Computed values

## YNi<sub>3</sub>Cu<sub>2</sub> (space group #191), +0.75% biaxial strain in the (0001) plane
HSE06 results
volume: 14 Å³/atom

## AcCuSeO<sub>6</sub> (space group #149)
r2SCAN+rVV10 results
volume: 13 Å³/atom

## Ga<sub>3</sub>Al<sub>3</sub>P<sub>2</sub>Sb<sub>4</sub> (space group #156), +1.5% uniaxial strain along [11-20]
PET-OMat-S (machine-learned potential) results
volume: 27 Å³/atom

## CaYS<sub>2</sub> (space group #123)
PET-MAD-S 1.6 (machine-learned potential) results
volume: 22 Å³/atom

## ZnAgCu (space group #156)
LDA results
volume: 14 Å³/atom

## BaCdOSe (space group #186)
MACE-MPA-0 (machine-learned potential) results
volume: 26 Å³/atom

## ordered Na<sub>2</sub>SnSe<sub>1.5</sub>S<sub>0.5</sub>Te (space group #1)
r2SCAN results
volume: 34 Å³/atom

## c-boron phosphide
GFN1-xTB (tight binding) results
volume: 12 Å³/atom
expt.: volume 11.68 Å³/atom (diffraction)